Calculated properties

## monoclinic C6H6CdCl2N4 (space group P2_1/c)
r2SCAN+rVV10 results
E above hull: 156 meV per atom
E_coh per atom: 4.67 eV atom⁻¹
crystal density: 2.35 g cm⁻³

## monoclinic Na4AcO4 (space group C2/m)
r2SCAN results
formation enthalpy: -1.87 eV atom⁻¹

## Sr2Sn2AsP (space group P4mm)
r2SCAN+rVV10 results
modulus of rigidity (G): 25.7 GPa
modulus of elasticity in tension: 64.8 GPa
ν: 0.26
crystal density: 4.95 g cm⁻³
bulk modulus B: 45.4 GPa
universal anisotropic index: 1.9

## monoclinic KSrCuBr5 (space group C2/c)
r2SCAN+U+rVV10 results
electric field gradient V_zz at K: 1.66 ×10²¹ V/m²
EFG asymmetry parameter η at the K site: 0.96
absolute value of eQV_zz/h at the potassium nucleus: 2.42 MHz
highest nuclear quadrupole resonance frequency of potassium: 1.39 MHz
electric field gradient V_zz at Sr: -4.67 ×10²¹ V/m²
EFG asymmetry parameter η at the Sr site: 0.47

## La3GaSn6 (space group Cmmm)
r2SCAN results
mean Bader charge on lanthanum atoms: 1.36 e
mean Bader charge on gallium atoms: -0.35 e
mean Bader charge on tin atoms: -0.62 e

## tetragonal Sc2P (space group P4/nmm)
r2SCAN results
logarithmic derivative of the magnetic moment with respect to volume: 2.16
bulk modulus B: 96.4 GPa

## triclinic KCu2AsS3 (space group P-1)
r2SCAN results
mean Bader charge on potassium atoms: 0.83 e
mean Bader charge on copper atoms: 0.50 e
mean Bader charge on arsenic atoms: 0.74 e
mean Bader charge on sulfur atoms: -0.86 e

## tetragonal Mg2IrPd (space group P4/mmm)
r2SCAN results
remark: metallic, and in good metals electrons carry most of the heat
bulk modulus divided by modulus of rigidity: 2.00
longitudinal speed of sound: 4.74 km s⁻¹
transverse speed of sound: 2.60 km s⁻¹
v_m: 2.90 km s⁻¹
Debye temperature: 348 K
minimal lattice thermal conductivity (k_min): 0.90 W/(m K)

## tetragonal Sc2Pd4GaAl (space group P4/mmm)
r2SCAN results
remark: metallic, and in good metals electrons carry most of the heat
bulk modulus divided by modulus of rigidity: 3.49
longitudinal speed of sound: 4.96 km s⁻¹
transverse speed of sound: 2.26 km s⁻¹
v_m: 2.54 km s⁻¹
Debye temperature: 301 K
minimal lattice thermal conductivity (k_min): 0.83 W/(m K)

## monoclinic YNMO (Y2NiMnO6) (space group C2/m)
r2SCAN+U results
J_s: 0.54 T
observed: Y2NiMnO6 (P21/c): saturation moment per atom = 0.485 μB (polycrystal, magnetisation at 5 K and 5 T)

## orthorhombic HfCoZn2 (space group Pmmn)
r2SCAN results
calculated electronic band gap E_g with SOC included: 0.00 eV

## tetragonal La2AgAu3Zn4 (space group P-4m2)
r2SCAN results
bulk modulus: 90 GPa

## hexagonal Mg2IrSi (space group P6_3/mmc)
r2SCAN results
lightness in the CIE L*a*b* color space: 75
CIELAB a*: 1
yellowness (b*): -2
CIELAB chroma C*: 2

## orthorhombic Ca3Pt (space group Pnma)
r2SCAN results
lightness in the CIE L*a*b* color space: 82
CIELAB a*: -4
yellowness (b*): 13
CIELAB chroma C*: 13

## tetragonal LaRhCuGaSn (space group P4/nmm)
r2SCAN results
mean Bader charge on lanthanum atoms: 1.56 e
mean Bader charge on rhodium atoms: -1.07 e
mean Bader charge on copper atoms: -0.40 e
mean Bader charge on gallium atoms: 0.27 e
mean Bader charge on tin atoms: -0.37 e

## monoclinic ScPd6Zn3 (space group P2_1/m)
r2SCAN results
electric field gradient V_zz at Sc: 1.00 ×10²¹ V/m²
EFG asymmetry parameter η at the Sc site: 0.47
absolute value of eQV_zz/h at the scandium nucleus: 5.32 MHz
highest nuclear quadrupole resonance frequency of scandium: 1.11 MHz